Simulation summary

Calculations on γ′-Ni3Ti with DFT (r2SCAN) yield a volume of 11.4 Å³ per atom. In experiments on Ni3Ti (P63/mmc), the volume is 11.67 Å³/atom (diffraction).